[Boltzmann equation in the hybrid HSE06] SrLaMnNbO6 (Pc) (remark: without scattering by spins): ratio of largest to smallest principal lattice thermal conductivity at room temperature from the phonon Boltzmann equation at the HSE06 level = 1.28, lattice contribution to the thermal conductivity at room temperature, minimized over direction (Boltzmann equation, HSE06 hybrid functional) = 2.24 W m⁻¹ K⁻¹, average lattice thermal conductivity at room temperature (HSE06) = 2.6 W m⁻¹ K⁻¹
[Boltzmann equation in the hybrid HSE06] Eu2BN2Br (R-3m) (remark: without scattering by spins): ratio of largest to smallest principal lattice thermal conductivity at room temperature from the phonon Boltzmann equation at the HSE06 level = 2.02, lattice contribution to the thermal conductivity at room temperature, minimized over direction (Boltzmann equation, HSE06 hybrid functional) = 2.81 W m⁻¹ K⁻¹, average lattice thermal conductivity at room temperature (HSE06) = 4.7 W m⁻¹ K⁻¹
[Boltzmann equation in the hybrid HSE06] Mg₅CuO₆ (C2/m) (remark: without scattering by spins): ratio of largest to smallest principal lattice thermal conductivity at room temperature from the phonon Boltzmann equation at the HSE06 level = 1.21, lattice contribution to the thermal conductivity at room temperature, minimized over direction (Boltzmann equation, HSE06 hybrid functional) = 12.13 W m⁻¹ K⁻¹, average lattice thermal conductivity at room temperature (HSE06) = 13.79 W m⁻¹ K⁻¹
[Boltzmann equation in the hybrid HSE06] FeO (C2/c) (remark: without scattering by spins): ratio of largest to smallest principal lattice thermal conductivity at room temperature from the phonon Boltzmann equation at the HSE06 level = 1.54, lattice contribution to the thermal conductivity at room temperature, minimized over direction (Boltzmann equation, HSE06 hybrid functional) = 6.09 W m⁻¹ K⁻¹, average κL at room temperature (HSE06, BTE) = 8.15 W m⁻¹ K⁻¹ [experiment: FeO (Fm-3m): thermal conductivity 2.3 W/(m K) (polycrystal, 298 K, laser flash)]